Calculated properties

[DFT-HSE06] RhPdAs (space group P4/nmm) (remark: without LO-TO splitting): highest phonon wavenumber at q = 0 (without LO–TO splitting) = 297 cm⁻¹
[r2SCAN+D4] LiSb₃O₄Cl₂ (space group Amm2) (remark: without LO-TO splitting): highest phonon wavenumber at q = 0 (without LO–TO splitting) = 587 cm⁻¹
[MACE-MPA-0 (machine-learned potential)] Ni4TiSi3 (space group Cmm2) (remark: without LO-TO splitting): highest phonon wavenumber at q = 0 (without LO–TO splitting) = 290 cm⁻¹
[Stillinger-Weber (force field)] Cd₅Hg₃S₇Te (space group Cm) (remark: without LO-TO splitting): highest phonon wavenumber at q = 0 (without LO–TO splitting) = 367 cm⁻¹
[PET-OMat-S (machine-learned potential)] TaVW₆ (space group Cmmm) (remark: without LO-TO splitting): highest phonon wavenumber at q = 0 (without LO–TO splitting) = 276 cm⁻¹
[MEAM (force field)] MnFe₃ (space group P6₃/mmc) (remark: without LO-TO splitting): highest phonon wavenumber at q = 0 (without LO–TO splitting) = 249 cm⁻¹
[DFT-r2SCAN] silica (space group I4₁/amd), uniaxially strained by -1% along [100] (remark: without LO-TO splitting): highest phonon wavenumber at q = 0 (without LO–TO splitting) = 1261 cm⁻¹ [expt.: unstrained SiO2 (P42/mnm): highest zone-centre phonon = 966.2 cm⁻¹ (Raman)]
[DFT-PBEsol] B₂PAs (space group P3m1) (remark: without LO-TO splitting): highest phonon wavenumber at q = 0 (without LO–TO splitting) = 762 cm⁻¹
[r2SCAN+D3(BJ)] OsO2F4 (space group P61), +1.5% biaxial strain in the (0001) plane (remark: without LO-TO splitting): highest phonon wavenumber at q = 0 (without LO–TO splitting) = 1020 cm⁻¹
[EAM (force field)] CoAg₈ (space group I4/mmm) (remark: without LO-TO splitting): highest phonon wavenumber at q = 0 (without LO–TO splitting) = 168 cm⁻¹
[PET-OMat-S (machine-learned potential)] MgSn₂Se₃ (space group Immm) (remark: without LO-TO splitting): highest phonon wavenumber at q = 0 (without LO–TO splitting) = 202 cm⁻¹
[DFT-PBEsol] U2IrC2 (space group I4/mmm) (remark: without LO-TO splitting): highest phonon wavenumber at q = 0 (without LO–TO splitting) = 651 cm⁻¹
[PET-OMat-S (machine-learned potential)] Ti₃Sb (space group Cmcm) (remark: without LO-TO splitting): highest phonon wavenumber at q = 0 (without LO–TO splitting) = 268 cm⁻¹
[DFT-PBEsol] Sc₃Cu₄ (space group I4/mmm) (remark: without LO-TO splitting): highest phonon wavenumber at q = 0 (without LO–TO splitting) = 258 cm⁻¹
[DFT (LDA)] VIrCoNi (space group Pmmm) (remark: without LO-TO splitting): highest phonon wavenumber at q = 0 (without LO–TO splitting) = 262 cm⁻¹
[PET-OMat-S (machine-learned potential)] Co₃P₂O₈ (space group Cmce) (remark: without LO-TO splitting): highest phonon wavenumber at q = 0 (without LO–TO splitting) = 1025 cm⁻¹
[PET-MAD-S 1.6 (machine-learned potential)] lithium hexafluorotantalate (space group P4₂/mcm) (remark: without LO-TO splitting): highest phonon wavenumber at q = 0 (without LO–TO splitting) = 688 cm⁻¹
[SevenNet-0 (machine-learned potential)] BaAgPS4 (space group I-4) (remark: without LO-TO splitting): highest phonon wavenumber at q = 0 (without LO–TO splitting) = 473 cm⁻¹
[DFT-PBEsol] Mg₂Hg₃S₄Se (space group I-4m2) (remark: without LO-TO splitting): highest phonon wavenumber at q = 0 (without LO–TO splitting) = 346 cm⁻¹
[PET-OMat-S (machine-learned potential)] CuAuInSn₂ (space group P3m1) (remark: without LO-TO splitting): highest phonon wavenumber at q = 0 (without LO–TO splitting) = 173 cm⁻¹
[PET-OMat-S (machine-learned potential)] Nb₃Ru₄Ni (space group I4/mmm) (remark: without LO-TO splitting): highest phonon wavenumber at q = 0 (without LO–TO splitting) = 242 cm⁻¹
[PET-MAD-S 1.6+D3(BJ) (machine-learned potential)] C₁₄H₁₄N₄O₆ (space group P-1), uniaxially strained by +3% along [100] (remark: without LO-TO splitting): highest phonon wavenumber at q = 0 (without LO–TO splitting) = 3460 cm⁻¹
[MACE-MPA-0 (machine-learned potential)] InNi₄Ga₃ (space group R-3m) (remark: without LO-TO splitting): highest phonon wavenumber at q = 0 (without LO–TO splitting) = 226 cm⁻¹
[DFT-PBEsol] Ti₃Nb₂Cr₂ (space group C2/m) (remark: without LO-TO splitting): highest phonon wavenumber at q = 0 (without LO–TO splitting) = 287 cm⁻¹
[DFT-PBEsol] Mn₂NiPd (space group P4/nmm) (remark: not the ground state; without LO-TO splitting): highest phonon wavenumber at q = 0 (without LO–TO splitting) = 316 cm⁻¹
[PET-OMat-S (machine-learned potential)] Na₂MnS₂ (space group Ibam) (remark: not the ground state; without LO-TO splitting): highest phonon wavenumber at q = 0 (without LO–TO splitting) = 319 cm⁻¹
[SevenNet-0 (machine-learned potential)] SrFeHgGa₂ (space group P4/mmm) (remark: not the ground state; without LO-TO splitting): highest phonon wavenumber at q = 0 (without LO–TO splitting) = 302 cm⁻¹
[DFT-PBEsol] Cs2SeI6 (space group Fm-3m) (remark: without LO-TO splitting): highest phonon wavenumber at q = 0 (without LO–TO splitting) = 183 cm⁻¹
[MACE-MPA-0 (machine-learned potential)] MoPd₅ (space group Cmmm) (remark: without LO-TO splitting): highest phonon wavenumber at q = 0 (without LO–TO splitting) = 197 cm⁻¹
[PET-OMat-S (machine-learned potential)] Zr₄CoNiGe₂Si₂ (space group Cm) (remark: without LO-TO splitting): highest phonon wavenumber at q = 0 (without LO–TO splitting) = 401 cm⁻¹
[DFT-PBEsol] fluorite americium dioxide, +2.25% equibiaxial strain in (001) (remark: without LO-TO splitting): highest phonon wavenumber at q = 0 (without LO–TO splitting) = 451 cm⁻¹
[EAM (force field)] NiPtPd₄Au₂ (space group I4/mmm) (remark: without LO-TO splitting): highest phonon wavenumber at q = 0 (without LO–TO splitting) = 206 cm⁻¹